{"compound": "vacancy-ordered double perovskite cesium tellurium iodide", "measured": "optical gap 1.5 eV (powder, 300 K, UV-visible absorption onset)", "method": "r2SCAN50", "calculated Eg [eV]": 3.76}
{"compound": "RuRhAl2", "space_group": "P4/mmm", "method": "DFT (LDA)", "average DOS within approximately ±0.2 eV of the Fermi level [states/eV per atom]": 0.442, "mean carrier speed at the Fermi energy [10⁵ m/s]": 5.462}
{"compound": "ZnCd5S4Te2", "space_group": "P1", "method": "MACE-MPA-0 (machine-learned potential)", "formation energy from the elements [eV per atom]": -0.58}
{"compound": "VIrGa", "space_group": "I4mm", "method": "DFT (r2SCAN)", "basal-plane ρe-ph at 300 K [μΩ cm]": 49.93, "phonon contribution to the c-axis resistivity at 300 K [μΩ cm]": 26.77, "electron-phonon coupling parameter": 0.674, "conduction-electron mean free path at 300 K [nm]": 4.193}
{"compound": "TiCo3Al2", "space_group": "P4/mmm", "method": "DFT (PBEsol)", "V/N [Å3/atom]": 11.8}
{"compound": "ordered Sn0.125Si0.375Ge0.5", "space_group": "P-43m", "method": "DFT (PBEsol)", "V/N [Å3/atom]": 22.9}
{"compound": "barium disilicide (BaSi2)", "space_group": "P6/mmm", "system": "+0.5% [11-20] uniaxial strain", "measured": "BaSi2 (orthorhombic, Pnma): highest zone-centre phonon 486 cm⁻¹ (film, Raman microscopy)", "method": "DFT (r2SCAN)", "remark": "without LO-TO splitting", "highest Γ-point phonon frequency [1/cm]": 428}
{"compound": "Nb6Mo", "space_group": "C2/m", "method": "hybrid DFT (HSE06)", "V/N [Å3/atom]": 17.4}